tetragonal Ca4TiO2S4 [I4/mmm, #139] (no spin) was studied in r2SCAN, where its enthalpy of formation equals -2.64 eV atom⁻¹.
Within r2SCAN, tetragonal Zr4C3 [I41/acd, #142] is found to have a mean atomic volume of 15.0 Å3/atom.
hexagonal beryllium phosphide (Be3P2) [P63/mmc, #194] was studied in diffusion Monte Carlo on cohesion (with LDA's fixed nodes, against r2SCAN), where its cohesive energy correction ΔE_coh from diffusion quantum Monte Carlo equals -0.28 eV atom⁻¹.
Within HSE06+D3, monoclinic SnIr2O7 [C2/c, #15] is found to have a mean atomic volume of 10.8 Å3/atom.
LiZn2O2F [Cmc21] was studied in r2SCAN, where its computed band gap Eg equals 2.34 eV.
the cubic MgBeSi (100) surface [F-43m, #216] was studied in r2SCAN, where its surface energy γ equals 1.26 J/m2.
Within r2SCAN+rVV10, TaNb2Se5 [C2221] is found to have an enthalpy of formation of -1.01 eV atom⁻¹.
rhombohedral Nb4Si [R-3, #148] was studied in PBEsol, where its enthalpy of formation equals -0.35 eV atom⁻¹.
orthorhombic WBO4 [Amm2, #38] was studied in r2SCAN+U, where its bulk modulus B equals 189 GPa.
Zn3Sb2As4 [Fd-3m] was studied in r2SCAN+rVV10, where its ρ_calc equals 6.48 g/cm3, its ΔE vs. competing phases equals 262 meV per atom, its energy of cohesion equals 2.44 eV atom⁻¹ and its electronic DOS g(EF) equals 0.29 per eV per atom.
hexagonal Y2ZnAs2Se [P63mc, #186] was studied in r2SCAN+rVV10, where its net magnetization equals 0.00 μ_B/atom.
Within r2SCAN, tetragonal dimolybdenum nitride (Mo2N) [I41/amd, #141] is found to have a mean atomic volume of 12.0 Å3/atom. As measured, Mo2N (I41/amd) has a volume of 11.76 Å³/atom (diffraction).